How well do first-principles methods describe C4H5ON2Br (P-1)?

### Volume
| source | value | notes |
|---|---|---|
| lab | 11.53 Å³/atom | 293 K, diffraction |
| PET-OMat-S+D3(BJ) (machine-learned potential) | 10.86 Å³/atom | calculated |
| rVV10 | 10.79 Å³/atom | calculated |
| HSE06+D3(BJ) | 11.16 Å³/atom | calculated |
| DFT-LDA | 9.989 Å³/atom | calculated |
| r2SCAN+D4 | 10.96 Å³/atom | calculated |
| r2SCAN+D3(BJ) | 10.88 Å³/atom | calculated |
| r2SCAN+rVV10 | 10.66 Å³/atom | calculated |
| PET-MAD-S 1.6+D3(BJ) (machine-learned potential) | 10.77 Å³/atom | calculated |
| HSE06+D3 | 11.29 Å³/atom | calculated |